Calculated properties

1. Au3In2Sn, (010)-oriented slab, film thickness ~8 Å, plane indexed on the ordered lattice, Ag replacing the outermost In atoms: r²SCAN calculated bandgap 0.00 eV
2. BaS3 in Aea2, (010)-oriented surface, film thickness 8.6 Å: HISS+SOC calculated bandgap 3.08 eV; vs measured: BaS3 (P-421m): band gap = 2.51 eV (nanostructure, diffuse reflectance)
3. ordered Sn0.5Ge0.5Se0.5Te0.5 in Cc, (010)-oriented surface, film thickness 8.4 Å: HSE06 calculated bandgap 0.95 eV
4. ordered Hg0.5Zn0.5S, (100)-oriented slab, film thickness ~10 Å, plane indexed on the ordered lattice, Te replacing the outermost S atoms: HISS+SOC calculated bandgap 2.51 eV
5. Sc2Co3Al, (10-10)-oriented slab, thickness: approx. 9 Å, indexing: ordered cell: HSE06 calculated bandgap 0.00 eV
6. Ba2HgAsSb in P21/m: HSE12s calculated bandgap 0.71 eV
7. CsKAgSb in Ama2, (110)-oriented surface, film thickness 12.8 Å: HISS (remark: doubtful: the gap is so narrow that the bands may be crossed or inverted) calculated bandgap 0.11 eV
8. RuCo4Ag3 in P1: HSE06 calculated bandgap 0.00 eV
9. GaAl4N5 in Imm2: BEEF-vdW calculated bandgap 3.39 eV
10. WMoIrAg, (001) film, about 10 Å thick (on the ordered crystal's own axes), with Ta for the outermost Mo: r²SCAN calculated bandgap 0.00 eV
11. TiNbNi2Zn2 in P-3m1, (11-20)-oriented surface, film thickness 8.5 Å: HSE12 calculated bandgap 0.00 eV
12. AgAu3Hg4Se2S2 in P1: PBEsol calculated bandgap 0.37 eV
13. CaSn2Bi2 in Cmcm, (001)-oriented surface, film thickness 9.2 Å: LDA calculated bandgap 0.00 eV
14. BaYZn2Ge2, (11-20)-oriented slab, film thickness ~8 Å, plane indexed on the ordered lattice, Li replacing the outermost Zn atoms: PBEsol calculated bandgap 0.00 eV
15. Mg4IrPtSi2 in P-6m2, (11-20)-oriented surface, film thickness 8.4 Å: PBEsol calculated bandgap 0.00 eV
16. Ba2CuP2O8, (001)-oriented slab, ≈13 Å thick, O → S substitution at the outermost O sites: HISS calculated bandgap 2.05 eV
17. ordered ScTe0.5Se0.5 in P-6m2, (11-20)-oriented surface, film thickness 5.8 Å: HISS calculated bandgap 0.00 eV
18. K2Ag2ZrS4 in C222: HSE06 calculated bandgap 2.94 eV
19. Hf5Ga in Cmmm: HSE06 calculated bandgap 0.00 eV
20. AgSn5Sb4 in I4/mmm, (100) surface, 12.0 Å film: HSE06 calculated bandgap 0.00 eV
21. Cs2TlSb in Imm2: HSE06 calculated bandgap 0.55 eV
22. Pb4SnTe5 in I4/mmm, (110) surface, 9.6 Å film: HSE06 calculated bandgap 1.08 eV; vs measured: Pb0.8Sn0.2Te (alloy, Fm-3m): band gap = 0.21 eV (300 K, p-type, electrolyte contact, near-surface region, capacitance-voltage extrapolation)
23. RhBiSe in P213, (001) surface, 12.6 Å film: HSE06 calculated bandgap 0.47 eV
24. Hf4NbMoC4N2 in C2: HISS+SOC calculated bandgap 0.00 eV
25. PbGeTeO6 in P312, (11-20)-oriented surface, film thickness 7.7 Å: N12 calculated bandgap 2.51 eV
26. CoPd3 in P4/mmm, (110)-oriented surface, film thickness 7.6 Å: PBEsol calculated bandgap 0.00 eV
27. RuIr3 in P4/mmm: HISS calculated bandgap 0.00 eV
28. PdTl2Cl6 in Fm-3m, (110) surface, 13.7 Å film: HSE03 calculated bandgap 2.17 eV
29. ScCoGe in P-62m, (10-10)-oriented surface, film thickness 22.0 Å: HSE12s calculated bandgap 0.00 eV
30. Sr2Pd2Bi3 in C2/m, (100)-oriented surface, film thickness 5.3 Å: HSE06 calculated bandgap 0.00 eV
31. MgZrRh in P4/nmm, (100)-oriented surface, film thickness 13.0 Å: HSE12s calculated bandgap 0.00 eV
32. Ba2PtSi in R3m, (11-20)-oriented surface, film thickness 8.6 Å: r2SCAN+SOC calculated bandgap 0.00 eV